DFT results

| compound | space group | case | theory | remark | calculated band-gap energy [eV] | expt. |
|---|---|---|---|---|---|---|
| orthorhombic GaMg2SbN4 | Pmn2_1, orthorhombic | - | GW (G0W0@HSE06) | - | 3.34 | - |
| tetragonal V2O5 | P4/n, tetragonal | - | HSE06 hybrid DFT | - | 2.42 | V2O5 (Pmmn): band gap = 2.23 eV |
| rhombohedral Fe3(PO4)(OH)6·3H2O | R3m, rhombohedral | - | HSE06+D3 | - | 3.36 | - |
| TiTaCo6 | Fm-3m | - | r2SCAN meta-GGA | - | 0.00 | - |
| BiCdO2Br | I4mm | - | r²SCAN+rVV10 | - | 1.81 | BiCdO2Br (alloy, I4/mmm): band gap = 2.76 eV (nanostructure, diffuse reflectance) |
| triclinic HfScY2La3BaO12 | P1, triclinic | - | HSE06 hybrid DFT | - | 6.03 | - |
| rhombohedral Mo3ZnO7 | R3, rhombohedral | - | r2SCAN meta-GGA | - | 1.01 | - |
| tetragonal Mn4ZnO5 | I-4, tetragonal | - | r²SCAN+U | - | 0.92 | - |
| orthorhombic NbSnF6 | Cmce, orthorhombic | - | HSE06+D3 | - | 3.71 | - |
| monoclinic Al2GaBN4 | P2_1, monoclinic | - | r2SCAN meta-GGA | - | 2.63 | - |
| triclinic V3TaAl6O16 | P1, triclinic | - | HSE06 hybrid DFT | - | 3.23 | - |
| monoclinic CuBa4N3 | P2_1/c, monoclinic | - | r2SCAN meta-GGA | - | 0.82 | - |
| monoclinic InErCs2Br6 | P2_1/c, monoclinic | - | HSEsol | 4f levels left out | 3.82 | - |
| orthorhombic NiFeGe | Pnma, orthorhombic | no spin | r2SCAN meta-GGA | - | 0.00 | - |
| monoclinic NbSbSe4 | P2/c, monoclinic | - | r²SCAN+rVV10 | - | 0.64 | - |
| MgZrTe3 | C2/m | - | r²SCAN+rVV10 | - | 0.00 | - |
| InGa2AlO6 | Pmma | - | r2SCAN meta-GGA | - | 2.52 | - |
| MgBe8C3N2 | I-4m2 | - | HSE06 hybrid DFT | - | 2.56 | - |
| orthorhombic VCuLi2O4 | Pna2_1, orthorhombic | - | r²SCAN+U | - | 1.45 | - |
| SnIrTeSe6 | C2/m | - | r²SCAN+rVV10 | - | 0.00 | - |
| triclinic RuErO4 | P-1, triclinic | - | r2SCAN meta-GGA | 4f levels left out | 0.79 | - |
| rhombohedral Al4Si2C5 | R-3m, rhombohedral | - | HSE06 hybrid DFT | - | 1.81 | - |
| orthorhombic ZrScF7 | Cmcm, orthorhombic | - | r²SCAN+rVV10 | - | 6.17 | - |
| orthorhombic CoMg2Se3 | Cmc2_1, orthorhombic | - | r²SCAN+U | - | 2.73 | - |
| monoclinic Y2SiO5 | P2_1/c, monoclinic | - | r²SCANh | - | 6.31 | Y2SiO5 (C2/c): optical gap = 6.69 eV (8 K) |
| hexagonal SbO2 | P-6m2, hexagonal | - | r2SCAN meta-GGA | - | 1.56 | SbO2 (Pna21): band gap = 3.26 eV (powder, UV-vis absorption at room temperature) |
| SeI2O6 | C2/c | - | HSE06 hybrid DFT | - | 3.05 | - |
| monoclinic CuLaSiTe4 | Cc, monoclinic | - | r²SCAN+rVV10 | - | 1.00 | - |
| Ca6La2NiMn3Ge4O24 | R-3 | - | HSE06 hybrid DFT | - | 1.65 | - |
| monoclinic Lu2Sr2O5 | P2_1/m, monoclinic | - | r2SCAN meta-GGA | - | 3.26 | - |
| hexagonal GaNiTe2 | P-6m2, hexagonal | - | r²SCAN+rVV10 | - | 0.00 | - |
| LaMnPO | P4/nmm | - | HSE06 hybrid DFT | - | 1.85 | band gap = 1.0 eV (295 K, infrared transmission) |